First-principles data

SG4 predicts that Ga4Zn5Ca2Sr [C2, monoclinic] has a ΔEf of -0.34 eV per atom. BLYP gives MoTi2P2 [P4/mbm, tetragonal] a ΔEf of -0.79 eV per atom. HSE06+D3(BJ) predicts that Pt5Se9Te [Cm, monoclinic] (remark: doubtful: it includes the strain energy of another functional's geometry) has a ΔEf of -0.44 eV per atom. DFT-PBEsol gives SnMgPAs [Cc, monoclinic] a ΔEf of -0.28 eV per atom. DFT-r2SCAN predicts that Zr3TiW2Si4 [Amm2] has a ΔEf of -0.74 eV per atom. SevenNet-l3i5 (machine-learned potential) predicts that RuTi3Sc2Li2O12 [P1, triclinic] has a ΔEf of -2.70 eV per atom. DFT-PBEsol predicts that Fe4TeSe3S4 [Cm] has a ΔEf of -0.48 eV per atom. DFT-r2SCAN predicts that SnFeAg2S4 [Pmn21, orthorhombic] (remark: not the ground state; doubtful: it includes the strain energy of another functional's geometry) has a ΔEf of -0.38 eV per atom. When SnFeAg2S4 (I-42m) is measured, the formation enthalpy is -345.3 kJ/mol (powder, 298 K, solid-state EMF at 450-514 K). DFT-PBEsol predicts that NiCu3Sr4Ge2Si2 [Fmm2, orthorhombic] has a ΔEf of -0.40 eV per atom. DFT-PBEsol gives MoHfGe [Pnma, orthorhombic] a ΔEf of -0.60 eV per atom. vdW-DF2 predicts that Y2Cs2S3Te [P3m1, trigonal] (remark: doubtful: it includes the strain energy of another functional's geometry) has a ΔEf of -1.92 eV per atom. DFT (LDA) predicts that Sr2Pd6Ga [C2/m] (remark: doubtful: it includes the strain energy of another functional's geometry) has a ΔEf of -0.56 eV per atom. DFT-r2SCAN predicts that TiTaMoAl [P4mm] has a ΔEf of -0.31 eV per atom. mBEEF predicts that GaIn3As4 [Amm2, orthorhombic] (remark: doubtful: it includes the strain energy of another functional's geometry) has a ΔEf of -0.28 eV per atom. SevenNet-l3i5 (machine-learned potential) predicts that TiNi [Pnma, orthorhombic] has a ΔEf of -0.42 eV per atom. When TiNi (phase not stated) is measured, the formation enthalpy is -66.53 kJ/mol (298 K). DFT-PBEsol gives Sc2Co3RhSn2 [Fmmm] a ΔEf of -0.45 eV per atom. DFT-HSE06 predicts that Hf5PtZn4 [P4/mmm] (remark: doubtful: it includes the strain energy of another functional's geometry) has a ΔEf of -0.35 eV per atom. r2SCAN+D3(BJ)-ATM predicts that VRb2Cl3F [Immm, orthorhombic] (remark: not the ground state) has a ΔEf of -2.33 eV per atom. DFT (LDA) gives PtSnTiS4Se2 [Cm, monoclinic] (remark: doubtful: it includes the strain energy of another functional's geometry) a ΔEf of -0.78 eV per atom. DFT-PBEsol predicts that Sn3HfS8 [R-3m, rhombohedral] has a ΔEf of -0.67 eV per atom. DFT-r2SCAN predicts that Ga2IrZr [Cmcm, orthorhombic] has a ΔEf of -0.79 eV per atom. SevenNet-0 (machine-learned potential) predicts that KRb4H5 [R-3m, rhombohedral] has a ΔEf of -0.20 eV per atom. HSE06+D3(BJ) gives SnTiSe4 [P2/c, monoclinic] a ΔEf of -0.80 eV per atom. DFT (LDA) predicts that Al4YLaCa2Si4 [C2/m, monoclinic] (remark: doubtful: it includes the strain energy of another functional's geometry) has a ΔEf of -0.51 eV per atom. PBEsol+D3(BJ) predicts that Ga2BiSbO8 [Cmmm] (remark: doubtful: it includes the strain energy of another functional's geometry) has a ΔEf of -1.38 eV per atom. DFT (LDA) gives Sn2Zn2Y [Cmcm, orthorhombic] (remark: doubtful: it includes the strain energy of another functional's geometry) a ΔEf of -0.40 eV per atom. PET-OMat-S (machine-learned potential) predicts that MgZr3Sc3Sn [Pm] has a ΔEf of -0.18 eV per atom. rev-vdW-DF2 predicts that Ag3Ba2Se2S2 [I4/mmm, tetragonal] (remark: doubtful: it includes the strain energy of another functional's geometry) has a ΔEf of -1.00 eV per atom. DFT-HSE06 gives Ni4Pt2Pd2Co [Imm2, orthorhombic] (remark: doubtful: it includes the strain energy of another functional's geometry) a ΔEf of -0.27 eV per atom. DFT (LDA) predicts that Hf4Se3STe4 [Cm, monoclinic] (remark: doubtful: it includes the strain energy of another functional's geometry) has a ΔEf of -1.12 eV per atom. DFT (LDA) gives In6Cu2CoNi6 [R-3, rhombohedral] (remark: doubtful: it includes the strain energy of another functional's geometry) a ΔEf of 0.02 eV per atom. DFT-HSE06 gives Pd4Cu5 [Immm] (remark: doubtful: it includes the strain energy of another functional's geometry) a ΔEf of -0.16 eV per atom.